## triclinic MoWO₆ (P1̄)
B3LYP results
calculated electronic band gap: 3.23 eV

## CdCl2 (R-3m), sheet, 3 layers
HSE06@PBE results
calculated electronic band gap: 4.98 eV
measured: bulk CdCl2 (R-3m): band gap 6.4 eV (single crystal, near-normal-incidence reflectance)

## HfO2 (Pbca), (001) surface, 10.1 Å film
HSE06@PBE results
calculated electronic band gap: 5.08 eV
measured: bulk HfO2 (phase not stated): band gap 5.8 eV

## Ga2AlAs3 (Imm2), (010) surface, 6.1 Å film
LDA results
calculated electronic band gap: 0.32 eV

## rhombohedral Bi₄Te₂Se (R3̄m)
GGA-PBEsol results
calculated electronic band gap: 0.00 eV

## ZnSnI₄Br₂, freestanding sheet
HSE06@PBE results
calculated electronic band gap: 2.03 eV

## monoclinic zirconium titanate (001) surface (P2/c), thickness t = 7.6 Å
HSE results
calculated electronic band gap: 4.04 eV
measured: bulk ZrTiO4 (alloy, Pbcn): band gap 3.65 eV (diffuse reflectance at room temperature)

## rhombohedral In₂TeSe (R3m), freestanding sheet, 3-layer stack
LDA results
calculated electronic band gap: 0.40 eV

## BiSb₃S₄Te₂, freestanding sheet
GGA-PBE results
calculated electronic band gap: 1.07 eV

## TaNbW2SSe7 (Pm)
GFN1-xTB (tight binding) results
calculated electronic band gap: 0.00 eV

## orthorhombic Nb₂GeS (010) surface (Imm2), thickness t = 6.9 Å
GGA-PBEsol results
calculated electronic band gap: 0.00 eV

## SbI3Cl8 (P-1)
LDA results
calculated electronic band gap: 0.78 eV

## tetragonal Sr₂S₃ (I4₁md)
rSCAN results
calculated electronic band gap: 1.59 eV

## Nb2S2TeSe, sheet
HSEsol results
calculated electronic band gap: 0.00 eV

## B3 aluminum phosphide
GW (G0W0 from PBE) results
calculated electronic band gap: 2.24 eV
measured: band gap 2.45 eV (zincblende, 298 K, indirect)

## monoclinic Cd₃ZnSSe₃ (010) surface (Cm), thickness t = 6.2 Å
GGA-PBEsol results
calculated electronic band gap: 1.89 eV

## BiSb (R3m), (11-20) surface, 4.5 Å film
PBE0@PBE results
remark: doubtful: the step to a band edge, which was taken from another method's bands, may not hold here
calculated electronic band gap: 0.75 eV

## rhombohedral InGaSSe (R3m), freestanding sheet, 1 monolayer
PBE0@PBE results
calculated electronic band gap: 2.90 eV

## PbSnSe2 (Pmm2)
rev-vdW-DF2 results
calculated electronic band gap: 0.00 eV

## chalcopyrite MgSiN2 (I-42d), (110) surface, 9.8 Å film
HSE06@PBE results
calculated electronic band gap: 3.86 eV
measured: bulk MgSiN2 (wurtzite-type superstructure, orthorhombic, Pna21): band gap 5.6 eV (powder, X-ray absorption and emission spectroscopy)

## In2BAs3 (P3m1)
GGA-PBE results
calculated electronic band gap: 0.00 eV

## Cs3BrI2 (P4/mmm), (110) surface, 12.5 Å film
HSE06@PBE results
calculated electronic band gap: 4.59 eV

## BiSbSe2Te (R3m)
PBEsol+D3(BJ) results
calculated electronic band gap: 0.21 eV
measured: BiSbSe2Te (alloy, R-3m): band gap 0.26 eV (5 K, onset of infrared transmittance)

## orthorhombic CaSn (010) surface (Cmcm), thickness t = 5.7 Å
LDA results
calculated electronic band gap: 0.00 eV